DFT results

When Au4Mg3Ca in P4/mmm is calculated with LDA (remark: doubtful: it includes the strain energy of another functional's geometry), the formation energy is -0.64 eV atom⁻¹.
We ran r2SCAN on Bi2GeO5 in Cmc2_1 ((100) plane strained biaxially by +1.5%) and found that its maximum distance from Ge to its first-shell neighbors is 1.797 Å and its ε_⊥ (normal to the (100) plane) is -1.036 %.
We ran revTPSS on Zn2Pd2Sc in P-3m1 and found that its volume per atom is 16.9 Å³/atom.
When ordered GaSb0.75P0.25 in P-43m is calculated with CHGNet 0.3.0 (machine-learned potential), the lowest zone-centre optic mode frequency (negative when imaginary) is 47.34 cm^-1.
When Rb3NbSeTe3 in R3m (+1.2% biaxial strain in the (0001) plane) is calculated with GLLB-SC, the calculated lowest direct bandgap is 2.291 eV.
When Ta2Hf in P-62m is calculated with PBEsol, the volume per atom is 19.1 Å³/atom.
We ran PET-OMAD-S (machine-learned potential) on SnSi11 in Pmm2 and found that its isotropic shear modulus μ (Hill approximation) is 44.24 GPa, its Hill-averaged Young's modulus is 112.5 GPa, its isotropic Poisson ratio (VRH) is 0.271, its hardness (Vickers, empirical estimate) is 6.680 GPa, its polycrystalline longitudinal sound velocity is 7.074 km/s and its transverse wave speed c_T in a polycrystalline solid is 3.964 km/s.
When MoW3S3Se5 in P3m1 ((0001)-plane biaxial strain: +2%, cell clamped out of plane) is calculated with rVV10, the lowest zone-centre optic mode frequency (negative when imaginary) is 13.97 cm^-1.
We ran HSE06 on SnSi4O9 in C2 (in the unit cell of SnGe4O9) and found that its calculated lowest direct bandgap is 5.027 eV.
When AlNiP in F-43m is calculated with SOGGA11, the C44 is 48.39 GPa, the isotropic Poisson ratio (VRH) is 0.383, the polycrystalline longitudinal sound velocity is 5.880 km/s, the transverse wave speed c_T in a polycrystalline solid is 2.565 km/s and the elastic-constant Debye temperature T_D is 355.5 K.
We ran PET-OMat-S (machine-learned potential) on YInSc2N4 in R3m and found that its formation energy is -1.33 eV atom⁻¹.
When Pb3ZrSr4O12 in P-1 is calculated with r2SCAN (remark: without LO-TO splitting), the highest-frequency Γ mode without LO–TO splitting is 691 cm^-1.
We ran PBEsol on Cs2Rb2OAt2 in I4/mmm (remark: without LO-TO splitting) and found that its highest-frequency Γ mode without LO–TO splitting is 244 cm^-1.
When Cu2InAlS4 in I-4 is calculated with r2SCAN, the volume per atom is 19.7 Å³/atom.
We ran PET-OMat-S+D3(BJ) (machine-learned potential) on ScAl3N4 in Pm (+2% biaxial strain in the (100) plane) and found that its E_strained − E_unstrained is 8.470 meV/atom and its average in-plane stress (tensile positive) is 5.802 GPa.
We ran r2SCAN+D3(BJ) on WVS3Se in P3m1 and found that its near-Fermi-level density of states (DOS, window half-width ≈ 0.2 eV) is 0.215 states/eV per atom, its spin polarisation near the Fermi level is -68.17 % and its maximum local spin moment is 0.939 μ_B.
We ran r2SCAN on Zn4S2SeTe in Pm (+1.6% uniaxial strain along [100], other dimensions held) and found that its lowest zone-centre optic mode frequency (negative when imaginary) is 51.41 cm^-1, its mean clamped-ion dielectric constant is 6.269 and its zero-frequency electronic refractive index (directional average) is 2.504.
When B2AsSb in R3m is calculated with PET-OMAD-S (machine-learned potential), the K_0 is 113 GPa.
We ran MEAM (force field) on 4H-silicon carbide and found that its volume per atom is 10.4 Å³/atom. Measurements on SiC (R3m) find a volume of 10.34 Å³/atom (diffraction).
We ran MVS on In2AsPSe8 in P1 and found that its hole effective mass (harmonic mean over directions) is 0.658 m_0.
When AlHg2AgTe4 in I-42m (pressurized to 6 GPa) is calculated with r2SCAN0, the calculated lowest direct bandgap is 2.170 eV.
When CaYRu2Si2 in P4mm is calculated with PBEsol (remark: without LO-TO splitting), the highest-frequency Γ mode without LO–TO splitting is 361 cm^-1.
When cubic YOH in F-43m is calculated with r2SCAN, the formation energy is -2.51 eV atom⁻¹.
We ran LC-ωPBE+SOC on ZnHg4Se2Te3 in R3m and found that its volume per atom is 29.6 Å³/atom.
When GaZnAu2Sr in I-4m2 is calculated with vdW-DF-cx (remark: without LO-TO splitting), the highest-frequency Γ mode without LO–TO splitting is 178 cm^-1.
We ran SevenNet-0 (machine-learned potential) on AlSr2O4 in I4/mmm and found that its C44 is 47.66 GPa, its isotropic Poisson ratio (VRH) is 0.328, its polycrystalline longitudinal sound velocity is 6.147 km/s, its transverse wave speed c_T in a polycrystalline solid is 3.111 km/s and its elastic-constant Debye temperature T_D is 438.6 K.
We ran PBEsol on Hg2MgSe3 in Cm (remark: doubtful: it relaxed to a cell whose proportions differ from the given one's by over 8%) and found that its highest Γ-point phonon frequency of the simulation cell is 278.6 cm^-1.
When NbCo2Si2 in I4/mmm ((100)-plane biaxial strain: +2.4%, cell clamped out of plane) is calculated with SevenNet-l3i5 (machine-learned potential), the E_strained − E_unstrained is 21.70 meV/atom and the average in-plane stress (tensile positive) is 10.75 GPa.
We ran PBEsol on GaIn2AsPSb in Cm and found that its formation energy is -0.17 eV atom⁻¹.
When InGa2BSb4 in Pm (+3% biaxial strain in the (001) plane) is calculated with r2SCAN+D4, the volume per atom is 28.4 Å³/atom.
We ran r2SCAN on BaHfS3 (barium hafnium sulfide) in R-3c (remark: doubtful) and found that its hole effective mass (harmonic mean over directions) is 0.371 m_0.
We ran PBEsol on L12 Ni3Sn in Pm-3m (remark: doubtful) and found that its e-ph coupling constant is 0.094 and its electron mean free path λ (300 K) is 19.04 nm.